formula; space group; case; theory; remark; result; measured
Ga6AlSb7; R3; -; PBE; -; "lattice constant a 11.63 Å; lattice constant c 10.76 Å; D_calc 5.127 g/cc; average nearest-neighbor distance 2.691 Å"; -
YPtBi; F-43m; +1.6% uniaxial strain along [001], other dimensions held; PW91; -; softest optical mode frequency at q = 0 (negative if unstable) 102.6 cm-1; -
MnFeCo2; P4/mmm; -; PBE; -; "D(E) averaged from about 0.2 eV below to about 0.2 eV above E_F 0.543 states/eV per atom; ⟨v_F⟩ 2.933 10⁵ m/s; spin polarisation in the vicinity of the Fermi level 61.03 %; largest atomic spin magnetic moment 3.052 μ_B"; -
CoNi2TeO6; R3; +1.5% biaxial strain in the (0001) plane; PBE; -; "lattice constant a 5.242 Å; lattice constant c 13.76 Å; D_calc 6.084 g/cc; average nearest-neighbor distance 2.023 Å; minimum first-shell coordination distance d_min of Te 2.023 Å; largest Te–ligand distance in the first coordination shell 2.027 Å"; -
HfZr2VN4; Pmm2; +2.4% uniaxial strain along [010]; LDA; -; computed electronic band gap 0.00 eV; -
cubic ZrN; -; -; r2SCAN; -; volume per atom 12.1 Å^3/atom; volume 11.99 Å³/atom (diffraction)
Si2GeO6; C2; -1.5% uniaxial strain along [100]; PBE; doubtful; "minimum first-shell coordination distance d_min of Ge 1.751 Å; largest Ge–ligand distance in the first coordination shell 1.754 Å"; -
HfMn; P-6m2; -; PBE; -; "lattice constant a 3.050 Å; lattice constant c 4.442 Å; D_calc 10.83 g/cc; average nearest-neighbor distance 2.835 Å"; -
InP; -; -1.5% uniaxial strain along [110]; PBEsol; -; softest optical mode frequency at q = 0 (negative if unstable) 296.0 cm-1; -
Tl2Al2SSe3; P3m1; -0.8% uniaxial strain along [1-100]; r2SCAN+rVV10; -; computed electronic band gap 1.11 eV; -
PbTaO3; Pm-3m; at 20 GPa; PBE; without LO-TO splitting; ω_max(Γ) 660 cm-1; -
MgTiO3; P4mm; -; LDA+U; -; computed electronic band gap 3.20 eV; MgTiO3 (geikielite, R-3): band gap 3.7 eV
Pb3HfSn2O9; Cmmm; -; PBE0; -; computed electronic band gap 4.54 eV; -
Y2AlN3; P-3m1; at 8 GPa; PBEsol; doubtful: the gap is so narrow that the bands may be inverted; CBM effective mass 0.25 mₑ; -
GeSi5C6; P3m1; at 2 GPa; GFN1-xTB (tight binding); -; computed lowest direct band-gap energy E_dir 3.064 eV; -
FeCdIn8; C222; +1.8% shear strain between [010] and [100]; WC; -; "D(E) averaged from about 0.2 eV below to about 0.2 eV above E_F 0.574 states/eV per atom; spin polarisation in the vicinity of the Fermi level -32.62 %; largest atomic spin magnetic moment 2.072 μ_B; energy relative to the unstrained structure 0.196 meV/atom; τ_shear 0.141 GPa"; -
MgGeO2; P4mm; at 1.5 GPa; GLLB-SC; -; CBM effective mass 0.51 mₑ; -
YSc3AlN5; Cm; -; PET-OMat-S (machine-learned potential); -; "isotropic shear modulus μ (Hill approximation) 123.7 GPa; Young's modulus (Voigt–Reuss–Hill average) 302.8 GPa"; -
Pd3Cu; Cmmm; -0.8% biaxial strain in the (001) plane; MEAM (force field); -; "energy relative to the unstrained structure 1.259 meV/atom; ⟨σ_∥⟩ (tension positive) -1.818 GPa"; -
Tl2BiAsSnS6; P3; on the lattice of K2BiAsSnS6; r2SCAN; -; directionally averaged hole effective mass (harmonic mean) 1.119 mₑ; -
HfZr3O8; P-42m; -2% biaxial strain in the (110) plane; PBEsol; -; "energy relative to the unstrained structure 8.848 meV/atom; ⟨σ_∥⟩ (tension positive) -5.926 GPa"; -
ZnSe; P6_3mc; on the lattice of ZnS; Stillinger-Weber (force field); without LO-TO splitting; ω_max(Γ) 383 cm-1; unstrained ZnSe (zinc blende, F-43m): highest zone-centre phonon 205 cm⁻¹ (powder, 300 K, Raman scattering)
HfMo2N3; C2/m; -; PET-MAD-S 1.6 (machine-learned potential); -; softest optical mode frequency at q = 0 (negative if unstable) 50.41 cm-1; -
TeSe5; C2; +2.4% biaxial strain in the (001) plane; PBEsol+D3; -; computed electronic band gap 0.32 eV; -
AgP2BiTe6; -; atomically thin sheet; revPBE+D3(BJ); without LO-TO splitting; ω_max(Γ) 352 cm-1; -
IrNiSi4; C2/m; -; PBE; -; D(E) averaged from about 0.4 eV below to about 0.4 eV above E_F 0.217 states/eV per atom; -
InGaAl2Se6; R3; +2% uniaxial strain along [11-20]; PET-MAD-S 1.6 (machine-learned potential); -; volume per atom 22.2 Å^3/atom; -
Hf2Ti3N5; R-3m; +1% uniaxial strain along [0001]; PBEsol; -; volume per atom 10.2 Å^3/atom; -
Mn2NH; R-3m; -; r2SCAN; doubtful; volume per atom 8.1 Å^3/atom; -
Sr2AlTaO6; P4/mmm; +0.75% biaxial strain in the (110) plane; PBEsol; -; computed lowest direct band-gap energy E_dir 1.609 eV; -
Lu2CH2; I-4m2; -; vdW-DF-cx; -; computed lowest direct band-gap energy E_dir 1.384 eV; -
BaSrRu2O6; P4/mmm; -; PBEsol; -; volume per atom 12.3 Å^3/atom; -